Calculated properties

Nb3Si [No. 59] was studied in PBEsol, where its density of states within about 0.4 eV of the Fermi level equals 0.765 states/eV per atom.

Within MS-B86bl, Co2Ir2Rh [P4/m] (1 + 1 superlattice) is found to have a density of states within about 0.4 eV of the Fermi level of 1.192 states/eV per atom, a spin polarisation near the Fermi level of -0.42 % and a largest spin moment on one atom of 1.613 μB.

Within BEEF-vdW, Al2NbTi [No. 123] (2 + 2 superlattice) is found to have a density of states within about 0.4 eV of the Fermi level of 0.705 states/eV per atom, a Young's modulus (Hill average) of 172.5 GPa, an elastic constant C11 of 261.8 GPa, an elastic constant C12 of 43.91 GPa, an elastic constant C13 of 90.19 GPa and an elastic constant C33 of 198.7 GPa.

Within r2SCAN, AuCuGaLaSn [No. 129] (1 + 1 superlattice) is found to have a density of states within about 0.4 eV of the Fermi level of 0.449 states/eV per atom.

Within r2SCAN, PdV5 [No. 123] is found to have a density of states within about 0.4 eV of the Fermi level of 1.132 states/eV per atom.

HfTiO [P2/m] (1 + 1 superlattice) was studied in LDA, where its density of states within about 0.4 eV of the Fermi level equals 0.380 states/eV per atom.

Within vdW-DF3-opt2, PbPd6Sn [No. 166] (2 + 2 superlattice) (remark: doubtful: the k-mesh, or the interpolation on it, may be too coarse) is found to have a density of states within about 0.4 eV of the Fermi level of 0.452 states/eV per atom.

Within WC, SrAuSi [P-6m2] is found to have a density of states within about 0.4 eV of the Fermi level of 0.549 states/eV per atom.

Within SG4, Ag3Cu3In2 [No. 166] (1 + 1 superlattice) is found to have a density of states within about 0.4 eV of the Fermi level of 0.302 states/eV per atom.

TaZn2Tl [P4/mmm] was studied in MGGAC, where its density of states within about 0.4 eV of the Fermi level equals 0.258 states/eV per atom.

Within N12, ordered TiSe0.5S0.5 [No. 187] (1 + 1 superlattice) is found to have a density of states within about 0.4 eV of the Fermi level of 0.559 states/eV per atom.

Within r2SCAN, Al2CrMnV4 [No. 115] (1 + 1 superlattice) is found to have a density of states within about 0.4 eV of the Fermi level of 1.073 states/eV per atom.

Within PBEsol, HfZrCu2SnSiP2 [Pmm2] (1 + 1 superlattice) is found to have a density of states within about 0.4 eV of the Fermi level of 0.189 states/eV per atom.

A15 IrV3 was studied in OFR2, where its density of states within about 0.4 eV of the Fermi level equals 0.760 states/eV per atom.

InMg2OSr [No. 123] was studied in WC, where its density of states within about 0.4 eV of the Fermi level equals 0.363 states/eV per atom.

Within TASK, ordered Ta1.5Nb1.5Pt [No. 148] (2 + 2 superlattice) is found to have a density of states within about 0.4 eV of the Fermi level of 0.926 states/eV per atom.

Within MS1, ordered Hf0.5Zr0.5NiSiGe [No. 25] (1 + 1 superlattice) is found to have a density of states within about 0.4 eV of the Fermi level of 0.605 states/eV per atom.

Cu3Sn [No. 139] was studied in r²SCAN+D3(BJ), where its density of states within about 0.4 eV of the Fermi level equals 0.236 states/eV per atom.

Within HSE06, Fe3Ge [No. 223] is found to have a density of states within about 0.4 eV of the Fermi level of 0.274 states/eV per atom, a spin polarisation near the Fermi level of -43.72 % and a largest spin moment on one atom of 3.045 μB. Experiment gives Fe3Ge (Pm-3m) an ordered moment of 2.2 μB (for Fe, magnetization and Mossbauer spectroscopy).

Within HSE06, NbMoNi6 [P-6m2] (1 + 1 superlattice) is found to have a density of states within about 0.4 eV of the Fermi level of 0.435 states/eV per atom.

Within LDA, Ti2C [Fd-3m] is found to have a density of states within about 0.4 eV of the Fermi level of 0.550 states/eV per atom.

Within PBEsol, CrW3 [No. 71] is found to have a density of states within about 0.4 eV of the Fermi level of 0.597 states/eV per atom.

Within TM, Ir6MnMo [No. 187] (1 + 1 superlattice) is found to have a density of states within about 0.4 eV of the Fermi level of 0.783 states/eV per atom, a spin polarisation near the Fermi level of 40.12 % and a largest spin moment on one atom of 2.992 μB.

rock-salt GaTe [Fm-3m] was studied in LDA, where its density of states within about 0.4 eV of the Fermi level equals 0.419 states/eV per atom.